DFT results

DFT (PBE) gives a (001)-oriented film of Ni₂Cu₃ (about 12 Å thick ({110} on the underlying cubic axes), with Ag for the outermost Cu) a calculated VBM–CBM gap of 0.00 eV. DFT-LDA predicts that an Al₄GeO₈(001) slab (C2/m) (15.1 Å film) has a calculated VBM–CBM gap of 2.11 eV. HSE06@PBE gives the (110) surface of AlSb (F-43m) (13.1 Å film) a calculated VBM–CBM gap of 1.16 eV. As measured, bulk AlSb (F-43m) has a band gap of 1.68 eV (27 K). HSE06 hybrid DFT gives a Hg₃SeTe₂(112̄0) slab (P3m1) (6.8 Å film) a calculated VBM–CBM gap of 1.38 eV. DFT (PBE) gives HgZn7Se7S (Pm) a calculated VBM–CBM gap of 0.63 eV. DFT (PBEsol) gives ZrHf₂TaNbN₅ (Imm2) a calculated VBM–CBM gap of 0.00 eV. DFT-LDA gives PbHgSe₂ (R3m) a calculated VBM–CBM gap of 0.64 eV. DFT (PBEsol) predicts that an ordered W₀.₆Mo₀.₄(110) slab (I4/mmm) (6.7 Å film) has a calculated VBM–CBM gap of 0.00 eV. HSE03 gives thortveitite (Sc₂Si₂O₇) (C2/m) a calculated VBM–CBM gap of 6.15 eV. DFT (PBE) gives Lu3Pt2NiBi3 (Imm2) a calculated VBM–CBM gap of 0.00 eV. HSEsol gives an ordered In₀.₂Ga₀.₆Al₀.₂As(010) slab (Imm2) (8.1 Å film) a calculated VBM–CBM gap of 1.54 eV. DFT-LDA predicts that a nanosheet of CdCl2-type NiI₂ (2 layers) (remark: not the ground state; doubtful: the gap is so narrow that the bands may be crossed or inverted) has a calculated VBM–CBM gap of 0.05 eV. Measurements on NiI2 (R-3m) find a band gap of 2.03 eV (film, 1 layer, 2 K, scanning tunnelling spectroscopy). revPBE gives a HfCuGe(001) slab (I4/mmm) (20.0 Å film) a calculated VBM–CBM gap of 0.00 eV. HSE03 predicts that SnPbGe₂Se₄ (P4/mmm) has a calculated VBM–CBM gap of 0.00 eV. DFT-LDA predicts that the (110) surface of FeCoPd2 (Pmmm) (8.7 Å film) has a calculated VBM–CBM gap of 0.00 eV. PBE+D3 predicts that a nanosheet of Bi₃SbSeTe₅ (Pm) (1 layer) has a calculated VBM–CBM gap of 0.83 eV. r2SCAN+D3(BJ) gives Ga2TeSe (P3m1) a calculated VBM–CBM gap of 0.73 eV. Experimentally, GaTe0.5Se0.5 (alloy, monoclinic, C2/m) has a band gap of 1.8 eV (nanostructure, photoluminescence). DFT (PBEsol) gives a (101)-oriented film of CaCo₂As₂ (about 7 Å thick (on the ordered crystal's own axes), with P for the outermost As) a calculated VBM–CBM gap of 0.00 eV. DFT (PBE) predicts that SiSb2O7 (P63/m) has a calculated VBM–CBM gap of 1.77 eV. HSE06 hybrid DFT predicts that the (110) surface of rock-salt CsCl (Fm-3m) (12.2 Å film) has a calculated VBM–CBM gap of 5.37 eV. As measured, bulk CsCl (CsCl type, Pm-3m) has a band gap of 8.3 eV (mostly low-temperature values). GLLB-SC predicts that a nanosheet of ordered GaSe₀.₅S₀.₅ (P3̄m1) (3 layers) has a calculated VBM–CBM gap of 2.63 eV. DFT (PBE) gives the (100) surface of Cd5Se4Te (I-4m2) (8.9 Å film) a calculated VBM–CBM gap of 1.18 eV. When CdSe0.8Te0.2 (alloy, P63mc) is measured, the band gap is 1.56 eV (film, optical absorption). DFT (PBEsol) predicts that W₂MoSi₄Ge₂ (C2) has a calculated VBM–CBM gap of 0.00 eV. DFT (PBE) predicts that a nanosheet of BiSbS₃ has a calculated VBM–CBM gap of 1.15 eV.